According to HSE06, Be substituting for Cu (site 1 of 2) in kesterite Cu2ZnGeS4 (I-4) (1 in 8) has a theoretical widest gap near the Fermi level of 1.686 eV and a theoretical gap between filled and empty levels of 0.000 eV. Experiment gives undoped Cu2ZnGeS4 (I-4) a band gap of 2.25 eV (single crystal, spectroscopic ellipsometry at room temperature). According to HISS, neutral $\mathrm{Vac_{Te}}$ in Ca$_{4}$Te$_{3}$Se (Pm$\bar{3}$m, cubic) (periodic cell with 32 atoms) has a theoretical widest gap near the Fermi level of 1.897 eV and a theoretical gap between filled and empty levels of 0.970 eV. According to DD-RSH-CAM, Mo substituting for Zr (8-fold site) in Zr3GeO8 (I-42m) (1 in 6) has a theoretical widest gap near the Fermi level of 3.991 eV, a theoretical gap between filled and empty levels of 3.991 eV, a net spin moment of the cell of 2 μB and a largest spin moment on one atom of 1.763 μB. According to rVV10, $\mathrm{Cl_{S}}$ (site 5 of 6) in W$_{2}$MoS$_{6}$ (P1, triclinic) (1/24 substitution) has a theoretical widest gap near the Fermi level of 0.598 eV and a theoretical gap between filled and empty levels of 0.037 eV.